Calculated properties

Crystal & Space group & measured & Method & Remark & Result \\
\hline
strontium zinc oxide (SrZnO2) & P3121, #152 & - & rigid-ion Morse (force field) & - & GH 25.77 GPa; Hill-averaged Young's modulus 70.33 GPa; elastic stiffness coefficient c11 131.8 GPa; elastic stiffness coefficient c12 82.43 GPa; elastic stiffness coefficient c13 64.48 GPa; elastic stiffness coefficient c33 104.6 GPa \\
yttrium silver silicide (YAgSi) & P63mc, #186 & - & PBEsol & - & atomic volume 20 Å³ per atom \\
wolframite-type InVO4 & P2/c & InVO4 (Cmcm): highest zone-centre phonon = 918 cm⁻¹ (Raman) & r2SCAN & without LO-TO splitting & top zone-centre optical mode 827 1/cm \\
Li3CeBi2 intermetallic & P-3m1, #164 & volume = 23.63 Å³/atom (200 K, diffraction) & LDA & - & atomic volume 22 Å³ per atom \\